Benchmark for CaCuSi4O10 (P4/ncc)

### Volume
| source | value | notes |
|---|---|---|
| r²SCAN | 12.64 Å³/atom | calculated |
| r2SCAN+U | 12.65 Å³/atom | calculated |
| lab | 12.59 Å³/atom | 298 K, diffraction |
| lab | 12.60 Å³/atom | diffraction |
| lab | 12.68 Å³/atom | diffraction |

### Density
| source | value | notes |
|---|---|---|
| r²SCAN | 3.09 g/cm³ | calculated |
| r2SCAN+U | 3.08 g/cm³ | calculated |
| lab | 3.09 g/cm³ | cuprorivaite, calculated from cell, X-ray cell |
| lab | 3.04 g/cm³ | tetragonal |
| lab | 3.06 g/cm³ | cuprorivaite |